DFT results

Q: What does DFT-r2SCAN give for CeWO4Cl in Pc?
A: The net magnetization is 0.14 μB/atom.

Q: What does r²SCAN, at 300 K with vibrations give for alpha-NiS in P6_3/mmc?
A: The cell volume per atom is 14.2 Å³ per atom.
Experimentally, it has a volume of 13.71 Å³/atom (300 K, diffraction).

Q: What does DFT-PBE give for 2H-GaS?
A: The lattice parameter a is 3.631 angstrom and the lattice constant c is 17.609 angstrom.
As measured, GaS (P63/mmc) has a = 3.585, c = 15.5 Å (hP8).

Task: estimate the r²SCAN+rVV10 result for stibnite-type Bi2S3 (remark: without LO-TO splitting).
Answer: highest-frequency Γ mode without LO–TO splitting 305 cm⁻¹

Q: What does PET-MAD (a learned potential that was trained on r²SCAN), at its own relaxed structure and not DFT's give for NbRh3 in Pm-3m?
A: The formation enthalpy is -0.58 eV per atom.

Task: estimate the PET-OMat (a learned potential that was trained on PBE), at its own relaxed structure and not DFT's result for L21 Ni2VSn (remark: in space group I4/mmm).
Answer: cell volume per atom 13.8 Å³ per atom
In the lab, Ni2VSn (Fm-3m) shows a volume of 13.74 Å³/atom (diffraction).

Task: estimate the rev-vdW-DF2 result for orthorhombic CaZrO3 in Pnma.
Answer: bulk modulus 157 GPa
Experimentally, CaZrO3 (Pnma) has a bulk modulus of 154 GPa.

Q: What does DFT-r2SCAN give for C15 ZrZn2 in Fd-3m?
A: The longitudinal sound speed is 5.33 km/s, the transverse sound velocity is 3.14 km/s and the Debye temperature TD is 406 K.
In experiments on it, the Debye temperature is 327 K (cubic Laves, MgCu2 type, calorimetric, low-temperature heat capacity).

Q: What does DFT (LDA) give for kotoite-type Mg3(BO3)2?
A: The total (electronic + ionic) dielectric constant is 7.2.
Experimentally, it has a static permittivity of 7.2 (ceramic, at 16 GHz).

Q: What does vdW-DF-cx give for Na2Zn3(SeO3)4 in C2/c?
A: The formation enthalpy is -1.25 eV per atom.

Task: estimate the SCAN result for cubic perovskite KMnF3 in Pm-3m.
Answer: computed smallest direct gap 3.33 eV

Task: estimate the r²SCAN+D3 result for CeRh3 in Pm-3m.
Answer: lattice parameter a 4.011 angstrom
Measurements on it find a = 4.023 Å (Cu3Au type).

Q: What does optB88-vdW give for CoSb2O6 in P42/mnm?
A: The lattice parameter a is 4.700 angstrom and the lattice constant c is 9.482 angstrom.
In the lab, CoSb2O6 (P42/mnm) shows a = 4.65, c = 9.276 Å (trirutile).

Task: estimate the BLYP result for β-Bi2Mo2O9 (remark: without LO-TO splitting).
Answer: highest-frequency Γ mode without LO–TO splitting 888 cm⁻¹

Task: estimate the DFT-HSE06 result for B1 PbS.
Answer: lattice parameter a 5.964 angstrom
Experimentally, PbS (Fm-3m) has a = 5.936 Å (galena).

Q: What does LAK give for c-BN?
A: The transverse optical phonon frequency at the Γ point is 1048 cm⁻¹.
Experimentally, it has a zone-centre TO phonon of 1055 cm⁻¹ (cubic, polycrystal, Raman scattering).